Computed values

Calculations on c-hafnium oxide (at a pressure of 8 GPa) with PBE yield a calculated density of 10.88 g cm⁻³, an average nearest-neighbor distance of 2.185 Å and a shortest interatomic distance involving Hf of 2.185 Å. Experiment gives HfO2 (fluorite, Fm-3m) at ambient pressure a density of 10.3 g/cm³ (high-temperature phase).

With PBEsol, we obtain for orthorhombic NaLaHf2O6 [Amm2, orthorhombic] an atomic volume of 13.5 Å3/atom.

With PBE, we obtain for KNbO3 [Pm-3m] (+0.75% biaxial strain in the (001) plane) a calculated smallest valence-to-conduction band gap at the same k-point of 2.081 eV.

With MACE-MPA-0 (machine-learned potential), we obtain for trigonal Ti4Al2CP [P-3m1, trigonal] a softest optical mode frequency at q = 0 (negative if unstable) of 96.23 cm⁻¹.

Calculations on rhombohedral LiScF4 (lithium scandium tetrafluoride) [R-3m, rhombohedral] (shear strain of +3% between the [0001] and [1-100] directions) with PBE yield a strain energy per atom of 1.083 meV/atom and a shear stress of 1.027 GPa.

Calculations on rhombohedral NaAgTa2O6 [R3, rhombohedral] (at a pressure of 2 GPa) with PET-OMAD-S+D3(BJ) (machine-learned potential) yield an atomic volume of 11.6 Å3/atom.

Calculations on hexagonal Re3N [P-6m2, hexagonal] (biaxially strained by +2% in the (11-20) plane) with PBEsol yield a strain energy per atom of 24.48 meV/atom and an average in-plane stress (σxx + σyy)/2 (tensile > 0) of 15.91 GPa.

Calculations on orthorhombic SiSn [Imm2, orthorhombic] with mBJ yield a calculated E_gap of 0.22 eV.

Calculations on CaIn2C2 [P2/m] (on the lattice of CaGa2C2) with PBE yield a density of electronic states g(E) within roughly 0.2 eV on either side of the Fermi level of 0.335 states/eV per atom.

With r2SCAN, we obtain for Zr2InN [P63/mmc] a calculated density of 7.390 g cm⁻³, an average nearest-neighbor distance of 2.487 Å, a lattice parameter a of 3.292 Å, a lattice parameter c of 14.90 Å and a mean bond length between the N site and its 6 nearest neighbours of 2.276 Å. Experimentally, Zr2InN (P63/mmc) has a density of 7.53 g/cm³ (theoretical density from lattice parameters) and a = 3.27, c = 14.83 Å (MAX phase).

Calculations on cubic SrCaHfAlO6 [F-43m, cubic] with PBE yield a density of electronic states g(E) within roughly 0.2 eV on either side of the Fermi level of 0.457 states/eV per atom.

With PBEsol, we obtain for CuZnO2 [P3m1] (+1.12% shear strain between [1-100] and [0001]) a density of electronic states g(E) within roughly 0.4 eV on either side of the Fermi level of 0.697 states/eV per atom, a strain energy per atom of 0.091 meV/atom and a shear stress of 0.234 GPa.

Calculations on an ultrathin sheet of W2SSe3 with LDA (remark: doubtful) yield an E_vac − E_CBM of 4.12 eV.

With PBEsol, we obtain for cubic Be4TeO7 [F-43m, cubic] (biaxially strained by -1% in the (111) plane) an atomic volume of 9.0 Å3/atom. Measurements on unstrained Be4TeO7 (F-43m) find a volume of 9.06 Å³/atom (diffraction).

With PBEsol, we obtain for cubic ZrV3N4 [Pm-3m, cubic] a formation energy of -1.22 eV per atom.

With MACE-MPA-0+D3(BJ) (machine-learned potential), we obtain for orthorhombic Ga4P3As [Amm2, orthorhombic] an atomic volume of 20.9 Å3/atom.

Calculations on orthorhombic TiSi2O6 [C222, orthorhombic] with PBEsol (remark: doubtful) yield a cell parameter along the b axis of 9.434 Å.

Calculations on TaW [Cmmm] (-3% uniaxial strain along [100]) with PBEsol yield a lattice parameter a of 3.110 Å, a cell parameter along the b axis of 4.612 Å, a lattice parameter c of 4.564 Å, a calculated density of 18.51 g cm⁻³, an average nearest-neighbor distance of 2.761 Å and a shortest W nearest-neighbour distance of 2.761 Å.

Calculations on hexagonal BeSiN2 (beryllium silicon nitride) [P-6m2, hexagonal] with PBE yield a calculated E_gap of 0.00 eV.

Calculations on orthorhombic CuBiF4 [Cmmm, orthorhombic] with PBE yield a calculated E_gap of 0.00 eV.

With PET-OMAD-S+D3(BJ) (machine-learned potential), we obtain for CaSn2ZnO4 [I4mm] (-1% biaxial strain in the (001) plane) an atomic volume of 16.5 Å3/atom.

With r²SCAN+D4, we obtain for hexagonal Mg3SSe2 [P-6m2, hexagonal] a calculated smallest valence-to-conduction band gap at the same k-point of 2.580 eV.

With LDA, we obtain for hexagonal AlBNAs [P-6m2, hexagonal] a calculated E_gap of 0.58 eV.

Calculations on tetragonal FePt3 [P4/mmm, tetragonal] (biaxially strained by +2.25% in the (001) plane) with CHGNet 0.3.0 (machine-learned potential) yield an atomic volume of 14.9 Å3/atom. As measured, unstrained FePt3 (Pm-3m) has a volume of 14.42 Å³/atom (diffraction).

Calculations on an ultrathin sheet of HfZrSn2Se8 with LDA yield a work function of 6.02 eV.

With PET-MAD-S 1.6 (machine-learned potential), we obtain for tetragonal K2TaNbO6 [P4/mmm, tetragonal] (biaxially strained by +0.5% in the (110) plane) an atomic volume of 12.9 Å3/atom.

Calculations on wurtzite zinc sulfide [P63mc, hexagonal] with PBEsol yield an atomic volume of 19.3 Å3/atom. When ZnS (P63mc) is measured, the volume is 19.81 Å³/atom (diffraction).

Calculations on rhombohedral V2CO [R-3m, rhombohedral] (biaxially strained by -3% in the (0001) plane) with PBEsol yield an atomic volume of 8.7 Å3/atom.

With r2SCAN, we obtain for monoclinic NaFeSn2O6 [C2/c, monoclinic] (biaxially strained by +1.6% in the (001) plane, cell otherwise fixed) (remark: not the ground state) an electron effective mass of 2.06 mₑ.

Calculations on Ca3CTe [Pm-3m] (-2.25% uniaxial strain along [001]) with RPBE (remark: without LO-TO splitting) yield a highest Γ-point phonon frequency of 371 cm⁻¹.

With r2SCAN, we obtain for cubic Sr2PbSnO6 [Fm-3m, cubic] an atomic volume of 14.3 Å3/atom.

With LDA, we obtain for orthorhombic Rb2PdTe2 [Immm, orthorhombic] (biaxially strained by +1.5% in the (001) plane) a strain energy per atom of 2.821 meV/atom and an average in-plane stress (σxx + σyy)/2 (tensile > 0) of 0.995 GPa.